Computed values

HfVAl [R-3m] was studied in r2SCAN meta-GGA, where its volume per atom equals 17.0 A^3/atom.
Within r2SCAN meta-GGA, LuMnNi3Rh [R3m] is found to have a volume per atom of 14.0 A^3/atom.
Within r2SCAN meta-GGA, Sc4Be3Ge4 [P3m1] is found to have a volume per atom of 16.6 A^3/atom.
Cr2 La2 O3 S2 [I4/mmm] was studied in r2SCAN meta-GGA, where its volume per atom equals 16.4 A^3/atom.
Ca1 F5 Y1 [P4/mmm] was studied in r2SCAN meta-GGA, where its volume per atom equals 12.2 A^3/atom.
Ti2NiSi2 [P4/mbm] was studied in r2SCAN meta-GGA, where its volume per atom equals 13.7 A^3/atom.
I1 Na1 O6 Pb2 [P2$_1$/c] was studied in r2SCAN meta-GGA, where its volume per atom equals 14.1 A^3/atom.
Within DFT (PBE), Cs3 F6 Sc1 [Fm$\bar{3}$m] is found to have a volume per atom of 23.4 A^3/atom.
Within r2SCAN+rVV10, BaSrOI2 [Ima2] is found to have a volume per atom of 33.4 A^3/atom.
Within r2SCAN meta-GGA, SrFe2O4 [Cm] is found to have a volume per atom of 14.4 A^3/atom. In experiments on SrFe2O4 (P21/c), the volume is 14.32 Å³/atom (diffraction).
Within HSEsol, La1 Se2 Tl1 [Amm2] is found to have a volume per atom of 26.2 A^3/atom.
Within r2SCAN meta-GGA, B6 Ca2 Ir9 [R$\bar{3}$m] is found to have a volume per atom of 13.8 A^3/atom.